## Hg1 S2 Zn1 (R3m)
HSE06+D3 results
magnetic moment per atom: 0.00 μ_B/atom

## Zr4TiSiSb2 (I4/mcm), (100) surface
PBEsol results
work function Φ: 3.99 eV

## Co1 Mg1 O3 (Cmcm)
r2SCAN results
largest atomic magnetic moment: 0.68 μB
saturation magnetisation μ_0M_s: 0.27 T
energy advantage of parallel spin alignment over the best alternative arrangement: 7 meV per magnetic atom

## MgAl2Se4 (I-4)
r²SCAN+rVV10 results
computed VBM–CBM gap: 3.34 eV

## N16 Si1 Ti7 Zn8 (P1)
PBEsol results
enthalpy of formation: -0.93 eV per atom

## Ga2 Mg1 Pt2 (P-3m1)
r2SCAN results
V/N: 16.9 Å³/atom

## Ag1 In1 Te3 Zn1 (Cm)
HSE06 with spin-orbit coupling where it matters, averaged at 300 K, over all directions results
⟨mh*⟩ (HSE06): 0.34 mₑ

## B2 Nb1 Zr1 (Amm2)
r²SCAN+rVV10 results
enthalpy of formation: -0.80 eV per atom

## Hf3 Te4 (C2/m)
r²SCAN+rVV10 results
mean surface energy of the equilibrium morphology: 0.633 J/m²
largest {hkl} Wulff area fraction: 45 %
equilibrium morphology flatness: 1.77
elongation of the crystal's equilibrium form: 1.12
sphericity of the Wulff shape: 0.83
nanoparticle formation energy (size 5 nm): -0.719 eV per atom

## Mn1 O11 P4 (P2_1/c)
r²SCAN+U results
shear modulus G: 26 GPa
Young's modulus: 64 GPa

## B1 N2 Sm1 (R-3c)
r2SCAN results
B0: 165 GPa

## Al8 As7 Sb1 (F-43m)
r2SCAN results
magnetic moment per atom: 0.00 μ_B/atom

## Ca1 Ni1 Si1 (Pnma)
r2SCAN results
computed VBM–CBM gap: 0.00 eV

## Cu8 Mn1 O16 Sr7 (I-4m2)
r²SCAN+U results
remark: the magnetic order is undecided
magnetic moment per atom: 0.16 μ_B/atom

## Cd5 Se4 Te1 (P3m1), neutral vacancy on the Se sublattice (VSe), Se-rich
r²SCAN+rVV10 results
formation energy E_f: 2.84 eV

## Hf2 Mn3 Si1 (P6_3/mmc)
r2SCAN results
V/N: 15.1 Å³/atom

## Ag8 Al4 Tb1 (I4/mmm)
r2SCAN results
B0: 101 GPa

## klockmannite CuSe (P63/mmc)
r2SCAN results
V/N: 19.9 Å³/atom
measured: volume = 19.31 Å³/atom (diffraction)

## Ag16 O48 Re1 Ta15 (R-3)
r2SCAN results
shear modulus G: 77 GPa
Young's modulus: 204 GPa

## Ga1 Rh3 Y2 (R-3m)
r²SCAN, for its lowest face results
γs: 1.59 J/m²
Φ: 3.62 eV

## Tl2ZrI6 (R-3), (0001) surface
band alignment in G0W0 (on r²SCAN's bands) results
IP (G0W0): 7.28 eV
electron affinity χ of the lowest-energy surface from G_0W_0: 4.14 eV

## Hg1 Li2 O4 Si1 (I-42m)
r2SCAN results
mass density: 5.75 g/cc
energy relative to competing phases: 22 meV per atom
E_coh: 4.59 eV per atom

## orthorhombic CaVO3 (Pnma), element: O, temperature: 1200, vacancies: 2
PET-OMat, by classical dynamics results
log₁₀ D*(O) (value or upper bound, 1200 K, 2% O vacancies, uMLIP MD): -5.97 cm²/s
log₁₀ O-ion conductivity (or upper bound) at 1200 K with 2% O vacancies from MD with a universal interatomic potential: -0.46 S/cm
activation energy for O diffusion with 2% O vacancies from MD with a universal potential: 0.34 eV

## Na5AgGe2S7 (C2/c)
the study of doping limits (r²SCAN, against HSE06's band edges) results
n-type doping limit below the conduction band minimum: 1.08 eV
VBM-referenced Fermi energy at the hole-doping limit: 0.26 eV
larger of the doping-limit offsets EC − E_lim(n) and E_lim(p) − EV: 1.08 eV

## LaCo8Si5 (I4/mcm), (114) surface
r2SCAN results
surface energy γ: 2.08 J/m²

## C4 Ta1 V5(11-1) surface (C2/m)
r2SCAN results
work function Φ: 3.64 eV

## Re2Co21B6 (Fm-3m)
r2SCAN results
enthalpy of formation: -0.10 eV per atom

## 6H-Ba3SrTa2O9(10-14) surface
r2SCAN results
remark: may be polar
surface energy γ: 1.21 J/m²

## wolframite-type FeWO4
HSE06 results
computed VBM–CBM gap: 2.01 eV

## Ge1 Ta1 (P2_13), F at an interstitial site (F_i)
r2SCAN results
F binding energy (one added atom): 0.98 eV
lattice volume expansion due to a single fluorine interstitial: 10.0 Å³
ΔM_tot of the cell on adding one F atom: 0.00 μB

## Ge1 Li4 O4 (Cmcm)
HSE06 results
magnetic moment per atom: 0.00 μ_B/atom

## Al4 O8 Ti1 (C2/m)
HSE06 results
magnetic moment per atom: 0.00 μ_B/atom